Computed values

We ran PBE on InAlN₂ in P3m1, No. 156 (under uniaxial strain of -1% in the [0001] direction) and found that its calculated band gap is 1.06 eV. Experiment gives Al0.5In0.5N (alloy, wurtzite, P63mc) an optical gap of 2.56 eV (film, sputtered on sapphire, degenerate n-type 10^20-10^21 cm-3, Burstein-Moss shifted). When pyrite-type tin dioxide in Pa3̄, No. 205 (8 GPa) is calculated with HSE06@PBE, the calculated band gap is 2.48 eV. Experiment gives SnO2 (phase not stated) a band gap of 3.5 eV (approximate value, undoped n-type). When magnesium titanate in C2/m, No. 12 is calculated with HSE06, the calculated band gap is 5.20 eV. Measurements on MgTiO3 (R-3) find a band gap of 3.7 eV (298 K). We ran PBEsol on PbSiGe₂ in P4̄m2, No. 115 (under uniaxial strain of +1.2% in the [100] direction) and found that its calculated band gap is 0.00 eV. We ran LDA on lead zirconate in P4mm, No. 99 and found that its calculated band gap is 2.11 eV. When Rb₂FCl in Pma2, No. 28 (under uniaxial strain of -1.5% in the [100] direction) is calculated with HSE06@PBE, the calculated band gap is 6.19 eV. When Sc₃Ga₂AlN₆ in Cm, No. 8 (16 GPa) is calculated with PBE, the calculated band gap is 1.85 eV. When NbPtSe₄ in P2₁/m, No. 11 is calculated with HSE06, the calculated band gap is 0.00 eV. When PVO₄ in Cmmm, No. 65 is calculated with rVV10, the calculated band gap is 0.00 eV. When In₆O in R3̄m, No. 166 is calculated with r²SCAN+rVV10, the calculated band gap is 0.00 eV. We ran HSEsol on brannerite cadmium metavanadate (ε_biax = +3% in the (010) plane) and found that its calculated band gap is 3.71 eV. We ran LAK on Gd₂SbO₂ in I4/mmm, No. 139 (in the Gd₂BiO₂ lattice) and found that its calculated band gap is 0.00 eV. When Al6P2As3Sb in Cm is calculated with PBE+D3(BJ), the calculated band gap is 1.33 eV. When Ge₂SSe in Pmn2₁, No. 31 is calculated with HSE06@PBE, the calculated band gap is 1.24 eV. Experiment gives Ge2SSe (alloy, Pnma) a band gap of 1.28 eV (optical absorption). When RuCo₃NiSi₁₀ in Imm2, No. 44 (+3% (001) biaxial strain, out-of-plane dimension fixed) is calculated with r2SCAN, the calculated band gap is 0.00 eV. We ran revTPSS on cubic perovskite yttrium orthoaluminate in Pm3̄m, No. 221 and found that its calculated band gap is 2.86 eV. We ran revPBE on ZrC in P63/mmc (started as P63/mmc) and found that its calculated band gap is 0.00 eV. When SnGeC14 in P-4m2 is calculated with HSE06, the calculated band gap is 2.72 eV. When GaAl₂N₃ in C222, No. 21 (7.5 GPa) is calculated with LDA, the calculated band gap is 3.32 eV. In the lab, GaAl2N3 (alloy, P63mc) shows a band gap of 4.87 eV (film, optical transmittance and reflectance). When WMoSe₃Te in P3m1, No. 156 (ε_biax = +2% in the (0001) plane) is calculated with LDA (remark: doubtful: the gap is so narrow that the bands may be crossed or inverted), the calculated band gap is 0.02 eV. When HfGe₅N₈ in R3̄m, No. 166 is calculated with PBE0, the calculated band gap is 3.22 eV. We ran LDA on zinc telluride in P6₄22, No. 181 (+2.25% (0001) biaxial strain, out-of-plane dimension fixed) and found that its calculated band gap is 0.19 eV. When unstrained ZnTe (phase not stated) is measured, the band gap is 2.26 eV (300 K, direct; zincblende and wurtzite not distinguished). When ZrWMo2Se2Te6 in Pm (at 2 GPa) is calculated with r²SCAN+rVV10, the calculated band gap is 0.00 eV. When Mg5ZnO6 in P4/mmm is calculated with PBEsol, the calculated band gap is 2.75 eV. When Lu₄AlNbO₁₀ in Cc, No. 9 (ε_biax = +1.5% in the (001) plane) is calculated with r²SCAN+D3(BJ), the calculated band gap is 3.97 eV. We ran rev-vdW-DF2 on ZnPbS₂ in P4mm, No. 99 (4 GPa) and found that its calculated band gap is 0.00 eV. When InCuO in C2/c, No. 15 (10 GPa) is calculated with SCAN, the calculated band gap is 0.00 eV. We ran WC on InGaSb₂ in P3m1, No. 156 (+2% (0001) biaxial strain, out-of-plane dimension fixed) and found that its calculated band gap is 0.00 eV. In the lab, unstrained Ga0.5In0.5Sb (alloy, F-43m) shows a band gap of 0.34 eV. We ran PBEsol on TiTaSe₄ in Cmmm, No. 65 and found that its calculated band gap is 0.00 eV. When TaVN₂ in P6̄m2, No. 187 (ε_biax = +2.4% in the (101̄0) plane) is calculated with WC, the calculated band gap is 0.00 eV. We ran B3LYP on hafnium germanate in Pmmn, No. 59 (in the HfZrO₄ lattice) and found that its calculated band gap is 1.91 eV. We ran HSE06@PBE on Ba₆GeN₂Te in P6̄m2, No. 187 (+1% (0001) biaxial strain, out-of-plane dimension fixed) (remark: doubtful: the k-points may have missed a band edge, or a crossing of bands) and found that its calculated band gap is 0.74 eV.